{"formula": "AlZn2NO2", "sg": "Cmc2_1", "xc": "MACE-MPA-0 (machine-learned potential)", "formation enthalpy [eV atom⁻¹]": -1.58}
{"formula": "MnPt2Zn8", "sg": "Immm", "case": "(010) surface, 10.5 Å film", "xc": "r2SCAN", "remark": "not the ground state; doubtful", "spin polarization ratio near the Fermi energy [%]": -5.73}
{"formula": "wurtz-stannite HgCu2SiSe4", "case": "Fe(Hg) center, substitution level 1/4", "xc": "LDA", "net spin magnetic moment per cell [μ_B]": 4.074, "largest local spin magnetic moment μ_spin [μ_B]": 3.381}
{"formula": "Hf4SiN3", "sg": "P63/mmc", "case": "neutral C interstitial, 48-atom cell, from the pure elements", "xc": "HSE06", "remark": "doubtful: it includes the strain energy of another functional's geometry", "energy of formation [eV]": 0.11}
{"formula": "CrCoCu2O4", "sg": "C2/m", "case": "F(O) center (next to 3 Co and 1 Cu), substitution level 1/16", "xc": "PBEsol", "substitution energy [eV]": 0.91}
{"formula": "hexagonal WC", "sg": "P-6m2", "case": "Sc substituting for W, 1 in 18", "xc": "PBEsol", "D(E) averaged from about 0.4 eV below to about 0.4 eV above E_F [states/eV per atom]": 0.307}
{"formula": "AuNaGe", "sg": "Imm2", "case": "neutral V(Au) center, simulation box of 24 atoms", "xc": "HSE12", "D(E) averaged from about 0.4 eV below to about 0.4 eV above E_F [states/eV per atom]": 0.217}
{"formula": "LiNiSO4F", "sg": "P-1", "case": "neutral O interstitial, 32-atom cell, from the pure elements", "xc": "PBEsol", "energy of formation [eV]": 2.32}
{"formula": "Al8Pt6Si", "sg": "R-3", "xc": "MACE-MPA-0 (machine-learned potential)", "compression modulus [GPa]": 163}
{"formula": "CuCaP2(100) surface", "sg": "Cmcm", "case": "10.2 Å thick", "xc": "HSE06", "D(E) averaged from about 0.2 eV below to about 0.2 eV above E_F [states/eV per atom]": 0.258}
{"formula": "Au2ScYGe2", "sg": "P3m1", "case": "Ni(Au) center (7-fold site), substitution level 1/8", "xc": "r2SCAN", "lattice parameter a [Å]": 4.333, "cell parameter along the c axis [Å]": 7.165, "average bond length at the dopant site (7 nearest neighbors) [Å]": 2.575, "atomic volume change ΔΩ/Ω_0 [%]": -1.776}
{"formula": "Ga2In3PAs4", "sg": "Cm", "xc": "SevenNet-l3i5 (machine-learned potential)", "elastic Debye temperature θ_D [K]": 260.4}
{"formula": "potassium hexafluoroosmate(V)", "sg": "R-3", "case": "(11-20) slab, 7.5 Å thick", "xc": "r2SCAN", "surface energy γ [J/m2]": 0.12}
{"formula": "Sc8C3Se4O", "sg": "R-3m", "case": "neutral V(Sc) center (next to 2 C and 1 O), 32-atom simulation cell, with respect to the elemental phases", "xc": "r²SCAN+SOC", "remark": "doubtful: it includes the strain energy of another functional's geometry", "energy of formation [eV]": 3.46}
{"formula": "CuYSe2", "sg": "P3m1", "xc": "AM05", "remark": "doubtful: it includes the strain energy of another functional's geometry", "formation enthalpy [eV atom⁻¹]": -1.20}
{"formula": "NiCo2Rb2S4(110) surface", "sg": "Fmmm", "case": "7.3 Å thick", "xc": "HSE12s", "electron affinity (EA) [eV]": 3.18}
{"formula": "AlAgMg2S4(100) surface", "sg": "I-42m", "case": "8.5 Å thick", "xc": "PBEsol+D3(BJ)", "remark": "doubtful: it includes the strain energy of another functional's geometry", "surface energy γ [J/m2]": 1.20}
{"formula": "Nb2PdS6", "sg": "C2/m", "case": "W(Nb) center, substitution level 1/6", "xc": "HISS", "D(E) averaged from about 0.4 eV below to about 0.4 eV above E_F [states/eV per atom]": 0.108}
{"formula": "Ti15RhAl8C8", "sg": "P3m1", "xc": "PBEsol", "D(E) averaged from about 0.4 eV below to about 0.4 eV above E_F [states/eV per atom]": 0.468}
{"formula": "AgNCO", "sg": "Cmcm", "xc": "DD-RSH-CAM", "computed widest DOS gap near the Fermi level E_F [eV]": 4.751, "computed ε(lowest unoccupied) − ε(highest occupied) [eV]": 4.751, "experiment": "optical gap 4.0 eV (optical)"}
{"formula": "stannite Cu2CdSnSe4", "sg": "I-42m", "case": "Ge substituting for Se, 1 in 16", "xc": "HSE06", "computed ε(lowest unoccupied) − ε(highest occupied) [eV]": 0.000}
{"formula": "GaPdLa", "sg": "P-6m2", "xc": "WC", "C33 [GPa]": 74.97, "C44 [GPa]": 25.34, "ν_VRH": 0.409}
{"formula": "SnAgCl3", "sg": "R-3", "xc": "PET-OMat-S (machine-learned potential)", "volume [A^3/atom]": 28.5}
{"formula": "TaHf4N4(001) surface", "sg": "I4/m", "case": "9.1 Å thick", "xc": "PET-OMat-S (machine-learned potential)", "surface energy γ [J/m2]": 1.31}